Simulation summary

At the r²SCAN level, tetragonal yttrium oxytelluride (I4/mmm, No. 139) (2.5 GPa) shows a volume of 18.7 Å³ per atom.
According to PET-OMat-S (machine-learned potential), orthorhombic ordered Mg₀.₂₅Zn₀.₇₅S (Amm2, No. 38) has a volume of 21.9 Å³ per atom.
According to HISS+SOC, cubic Ra₂ZnSeO₆ (Fm-3m, No. 225) has a volume of 13.1 Å³ per atom.
According to rVV10, trigonal Zr₃SeTe₅ (P3m1, No. 156) (-1.6% isotropic strain within the (0001) plane) has a volume of 29.9 Å³ per atom.
At the r2SCAN+rVV10+SOC level, orthorhombic NbTiMo₄ (Cmmm, No. 65) shows a volume of 15.9 Å³ per atom.
According to PET-MAD-S 1.6+D3(BJ) (machine-learned potential), monoclinic ordered In₀.₇₅Ga₀.₂₅P (Pm, No. 6) has a volume of 23.9 Å³ per atom.
According to HISS, HfVSi2O7 (C2) has a volume of 11.6 Å³ per atom.
At the HSEsol level, cubic PtAg₃ (Pm-3m, No. 221) (uniaxially strained by +1% along [111]) shows a volume of 16.2 Å³ per atom.
At the SevenNet-l3i5 (machine-learned potential) level, cubic BiYF₆ (Fm-3m, No. 225) shows a volume of 22.5 Å³ per atom.
According to r²SCAN, BaMnGa2Ge (P4/mmm) has a volume of 20.8 Å³ per atom.
According to MS1, orthorhombic CsPSSe₂ (Immm, No. 71) (uniaxially strained by +0.8% along [100]) has a volume of 36.9 Å³ per atom.
According to PET-OMAD-S (machine-learned potential), NaSe (C2/m) has a volume of 24.0 Å³ per atom.
At the PET-OMat-S (machine-learned potential) level, TaV5N3 (Cm) shows a volume of 11.1 Å³ per atom.
At the r²SCAN level, cubic ZrV₄W (F-43m, No. 216) shows a volume of 15.2 Å³ per atom.
According to r2SCAN+rVV10, trigonal ordered Ga₀.₈₇₅Al₀.₁₂₅S (P3m1, No. 156) (uniaxially strained by +0.5% along [11-20]) has a volume of 21.6 Å³ per atom.
According to MACE-MPA-0 (machine-learned potential), Pt4TiGa3Ge4 (P-43m) has a volume of 18.2 Å³ per atom.
At the PBEsol level, TiAg (P4/mmm) shows a volume of 16.2 Å³ per atom. Experimentally, TiAg (P4/mmm) has a volume of 17.17 Å³/atom (diffraction).
According to PBEsol, tetragonal HfTiN₂S (I4mm, No. 107) (-0.5% isotropic strain within the (001) plane) has a volume of 17.9 Å³ per atom.
At the MACE-MPA-0 (machine-learned potential) level, tetragonal Sc₂Au₃Ag (P4mm, No. 99) shows a volume of 18.9 Å³ per atom.
At the MACE-MPA-0+D3(BJ) (machine-learned potential) level, monoclinic SrGeP₂O₈ (C2/m, No. 12) (uniaxially strained by +1% along [010]) shows a volume of 12.5 Å³ per atom. Experimentally, unstrained SrGeP2O8 (C2/c) has a volume of 12.17 Å³/atom (293 K, diffraction).
At the r²SCAN level, chalcostibite copper antimony disulfide shows a volume of 21.0 Å³ per atom. As measured, it has a volume of 20.69 Å³/atom (diffraction).
At the r2SCAN+rVV10 level, TiMnPt2 (I4/mmm) shows a volume of 14.8 Å³ per atom.
At the HSE06 level, trigonal LiRuF₆ (P312, No. 149) shows a volume of 12.4 Å³ per atom.
According to HSE06, orthorhombic MgSc₂In (Pmmm, No. 47) has a volume of 22.7 Å³ per atom.
At the MACE-MPA-0 (machine-learned potential) level, ZnSiO3 (Pm-3m) shows a volume of 8.8 Å³ per atom. As measured, ZnSiO3 (C2/c) has a volume of 11.05 Å³/atom (diffraction).
According to PET-MAD-S 1.6 (machine-learned potential), pyrochlore lutetium pyrogermanate (Fd-3m, No. 227) has a volume of 10.7 Å³ per atom. As measured, Lu2Ge2O7 (P41212) has a volume of 12.57 Å³/atom (diffraction).
At the PET-OMat-S (machine-learned potential) level, CsTlBa2Br6 (R3) shows a volume of 47.1 Å³ per atom.
According to r²SCAN, orthorhombic CuBiTiS₄ (Imma, No. 74) has a volume of 20.9 Å³ per atom.
According to LDA, tetragonal Cd₅OSe₄ (I-4m2, No. 119) has a volume of 24.4 Å³ per atom.
According to MACE-MPA-0 (machine-learned potential), Cs2NaAuO (P4/mmm) has a volume of 32.9 Å³ per atom.
According to optPBE-vdW, monoclinic ZnCd₂C₃N₆ (C2/m, No. 12) (+2% isotropic strain within the (010) plane) has a volume of 13.1 Å³ per atom.
At the LDA+SOC level, trigonal MgSc₂GeO₆ (P-3m1, No. 164) (+1.6% isotropic strain within the (0001) plane) shows a volume of 11.4 Å³ per atom.